DFT results

r2SCANh predicts that Ca8Ta11VO38 (P2) (no spin) has a volume of 13.6 Å³/atom.

Experimentally, Sc6RhTe2 (P-62m) has a volume of 22.00 Å³/atom (diffraction). r2SCAN+rVV10 gives Sc<sub>6</sub>RhTe<sub>2</sub> (P-62m, #189) a volume of 21.8 Å³/atom.

r²SCAN predicts that BaPt6B4 (P-3m1) has a volume of 16.0 Å³/atom.

HSE gives HgCd<sub>2</sub>S<sub>3</sub> (Cc, #9) a volume of 25.6 Å³/atom.

r²SCAN gives Co<sub>7</sub>Ge (Pmm2, #25) a volume of 11.0 Å³/atom.

r2SCAN+U+rVV10 predicts that fairfieldite (Ca<sub>2</sub>Mn(PO<sub>4</sub>)<sub>2</sub>·2H<sub>2</sub>O) has a volume of 10.0 Å³/atom.

r²SCAN predicts that Fe<sub>12</sub>CoGe<sub>3</sub> (Pm-3m, #221) has a volume of 12.0 Å³/atom.

r²SCAN predicts that Hf<sub>2</sub>ZnAl<sub>3</sub> (R-3m, #166) has a volume of 16.8 Å³/atom.

r2SCAN+rVV10 predicts that KGe3AsP2 (Pmc21) has a volume of 25.5 Å³/atom.

In the lab, CaSnO3 (R-3) shows a volume of 13.29 Å³/atom (diffraction). r²SCAN gives ilmenite-type CaSnO<sub>3</sub> a volume of 13.4 Å³/atom.

r²SCAN predicts that ScInO<sub>3</sub> (R-3, #148) has a volume of 12.2 Å³/atom.

PBE0 gives MnZr<sub>8</sub>Si<sub>7</sub>O<sub>32</sub> (C2, #5) a volume of 9.8 Å³/atom.

r²SCAN gives SrHfP<sub>2</sub> (R-3m, #166) a volume of 22.7 Å³/atom.

In the lab, Er2Mo2C3 (C2/m) shows a volume of 14.35 Å³/atom (diffraction). r²SCAN predicts that Er<sub>2</sub>Mo<sub>2</sub>C<sub>3</sub> (C2/m, #12) has a volume of 14.4 Å³/atom.

In experiments on LaVO4 (P21/c), the volume is 13.90 Å³/atom (293 K, diffraction). r2SCAN+rVV10 predicts that tetragonal LaVO<sub>4</sub> has a volume of 15.0 Å³/atom.

r2SCAN+rVV10 gives CsBi4Se7 (C2/m) a volume of 33.5 Å³/atom.

Experimentally, Y5Ge4 (Pnma) has a volume of 24.04 Å³/atom (298 K, diffraction). GGA-PBEsol predicts that Y<sub>5</sub>Ge<sub>4</sub> (Pnma, #62) has a volume of 23.3 Å³/atom.

HSE06+D3 gives CuGeAsS (R3m, #160) a volume of 19.4 Å³/atom.

r²SCAN gives Mg<sub>2</sub>In<sub>5</sub> (C2/c, #15) a volume of 24.5 Å³/atom.

As measured, Rh3DySi2 (P6/mmm) has a volume of 15.38 Å³/atom (diffraction). r²SCAN predicts that Rh3DySi2 (P6/mmm) has a volume of 15.8 Å³/atom.

r2SCAN+rVV10 gives Pb<sub>2</sub>CdO<sub>2</sub>Br<sub>2</sub> (C2/m, #12) a volume of 22.9 Å³/atom.

r²SCAN predicts that Ti5Re4Zn (P4/mmm) has a volume of 15.1 Å³/atom.

r²SCAN gives Pr3Ni2Sn7 (Cmmm) a volume of 24.3 Å³/atom.

r²SCAN predicts that Sr3Sc4O9 (R3) has a volume of 13.7 Å³/atom.

r2SCAN+rVV10 gives In<sub>2</sub>Se<sub>5</sub> (Cc, #9) a volume of 27.7 Å³/atom.

r²SCAN predicts that KAg2In3 (Cmcm) has a volume of 26.2 Å³/atom.

r2SCAN+rVV10 gives K4CaBr6 (R-3c) a volume of 33.3 Å³/atom.

r2SCAN+rVV10 predicts that LiSnCl<sub>3</sub> (R-3, #148) has a volume of 24.7 Å³/atom.

r2SCANh predicts that Ni<sub>5</sub>ZrO<sub>4</sub>(BO<sub>3</sub>)<sub>2</sub> (Pnma, #62) has a volume of 9.7 Å³/atom.

r²SCAN predicts that Cs<sub>2</sub>ZnSnTe<sub>4</sub> (I-42m, #121) has a volume of 39.2 Å³/atom.

r²SCAN predicts that Cs<sub>3</sub>TaO<sub>4</sub> (Pnma, #62) has a volume of 25.0 Å³/atom.

r²SCAN gives Ho<sub>2</sub>MgTe<sub>4</sub> (Fd-3m, #227) a volume of 34.8 Å³/atom.